Benchmark for C18H12N4 (P-1)

Volume
- calculated, SevenNet-l3i5+D3(BJ) (machine-learned potential): 10.3 Å³/atom
- calculated, r²SCAN+rVV10: 10.42 Å³/atom
- calculated, PET-OMAD-S+D3(BJ) (machine-learned potential): 10.2 Å³/atom
- calculated, r²SCAN+D3(BJ)-ATM: 10.65 Å³/atom
- calculated, r²SCAN+D3(BJ): 10.52 Å³/atom
- calculated, PET-OMat-S+D3(BJ) (machine-learned potential): 10.56 Å³/atom
- calculated, rVV10: 10.51 Å³/atom
- calculated, HSE06+D3: 10.83 Å³/atom
- expt.: 11.19 Å³/atom (295 K, diffraction)